First-principles data

Crystal; Symmetry; Case; Method; Calculated band gap [eV]; measured
Ca2RuNbO6; I4/m, #87; on the lattice of Sr2RuNbO6; LDA; 0.0; -
1T-HfSe2; P-3m1; -4.5% biaxial strain in the (0001) plane; optB86b-vdW; 0.0; unstrained HfSe2 (CdI2-type layered hexagonal, P-3m1): band gap 1.22 eV (single crystal, 300 K, optical absorption)
hafnium nitride; P63/mmc, #194; -1% biaxial strain in the (0001) plane; LDA; 0.0; unstrained HfN (Fm-3m): band gap 0 eV (a metal, no gap)
GaAlN2; P3m1; -; GW (G0W0 from PBE); 3.9; -
Hg3AsSe4I; P63mc, #186; +3.38% shear strain between [1-100] and [11-20]; HSE06@PBE; 1.9; Hg3AsSe4I (P63mc): optical gap 2.13 eV (taken as an indirect gap, at an unstated temperature, from a Tauc plot of absorption, on a single crystal)
Zr2N2O; P1, #1; -1.5% uniaxial strain along [001]; HSE06@PBE; 3.2; -
AlB2N3; Amm2, #38; -; LDA; 3.0; -
ZrTi3O8; Cmmm; -; PBE0; 4.3; -
Li2TaNbO6; C2, #5; -1% uniaxial strain along [001]; PBE; 3.7; -
Ga2AlAs3; P3m1, #156; +3% biaxial strain in the (0001) plane; r2SCAN+rVV10; 0.7; -
gallium antimonide-I; -; -0.75% biaxial strain in the (110) plane; PBEsol; 0.0; unstrained GaSb (zinc blende, F-43m): band gap 0.72 eV (300 K, optical absorption)
NaBiTe2; R3m, #160; -; PBEsol; 0.9; -